compound  symmetry  system  functional  remark  top zone-centre optical mode [cm^-1]  experimental value
beta-HgS  -  (001)-plane biaxial strain: +3%  Stillinger-Weber (force field)  without LO-TO splitting  343  HgS (F-43m): highest zone-centre phonon 177 cm⁻¹ (film, optical spectra)
KRbTl₂O₂  Cm  -  MACE-MPA-0 (machine-learned potential)  without LO-TO splitting  317  -
TiGeO₄  Cmmm  5 GPa  PBEsol  without LO-TO splitting  825  -
NbV₂C₂  R-3m  -  r²SCAN  without LO-TO splitting  621  -